Zr4HfAlN6 (space group C2/m) (+0.5% (001) biaxial strain) was studied in HSE06 hybrid DFT, where its mean atomic volume equals 13 A^3/atom. Hf3Ta3Si4 (space group Amm2) ([100] axis strained uniaxially by +2%) was studied in PET-OMAD-S (machine-learned potential), where its E_strain equals 3.124 meV per atom and its uniaxial stress (+ tensile, − compressive) equals 2.822 GPa. RbKNaCuF6 (space group F-43m) was studied in GGA-PBEsol, where its computed band gap equals 0.9 eV. Within vdW-DF-C09, CF4 (space group C2/c) (pressurized to 2 GPa) is found to have a mean atomic volume of 10 A^3/atom. As measured, CF4 (C2/c) at ambient pressure has a volume of 13.32 Å³/atom (diffraction). TiFeIrZn (space group F-43m) (ferromagnetic alignment) was studied in r2SCAN meta-GGA (remark: doubtful), where its mean atomic volume equals 14 A^3/atom. Within GGA-PBEsol, Mo2IrAg2Pt3 (space group Pmm2) ([001] axis strained uniaxially by -1%) is found to have a mean atomic volume of 15 A^3/atom. Within r2SCAN meta-GGA, Ag2MnGaSe4 (space group Ama2) (remark: doubtful: it includes the strain energy of another functional's geometry) is found to have an energy relative to the ordered I-4 structure of 13.26 meV per atom. CdZn2HgSe4 (space group I-4) was studied in HSE06 hybrid DFT, where its computed Eg^dir equals 1.381 eV and its hole effective mass mh* harmonically averaged over directions equals 0.232 m_e. Within HISS, SrCaPt6Al4 (space group P6/mmm) (remark: doubtful) is found to have a density of states within about 0.4 eV of the Fermi energy of 0.196 states/eV per atom. Within LDA (VWN), Pt8Cu3AgGa4 (space group Immm) is found to have a density of states within about 0.4 eV of the Fermi energy of 0.265 states/eV per atom. Within HSE06 hybrid DFT, UCo5Si3 (space group P4/mmm) (+2.25% biaxial strain in the (001) plane) is found to have a density of states within about 0.2 eV of the Fermi energy of 0.356 states/eV per atom, a spin polarization ratio near the Fermi energy of -0.73 % and a maximum local spin moment of 2.086 Bohr magnetons. ζ′-Au5Sn (shear strain of +1.5% between the [0001] and [1-100] directions) was studied in GGA-PBEsol, where its density of states within about 0.2 eV of the Fermi energy equals 0.273 states/eV per atom and its τ equals 0.523 GPa. Within HSE06 hybrid DFT, GeCu3O4 (space group Pc) is found to have a maximum local spin moment of 0.526 Bohr magnetons. La4RuAg2 (space group C2/m) (at 6 GPa) was studied in HSEsol+SOC, where its computed band gap equals 0.0 eV. Ta2FeIr3 (space group Cmmm) was studied in r2SCAN meta-GGA, where its mean atomic volume equals 15 A^3/atom. Ba2Ag4InSn3 (space group P-4m2) was studied in r2SCAN meta-GGA, where its mean atomic volume equals 27 A^3/atom.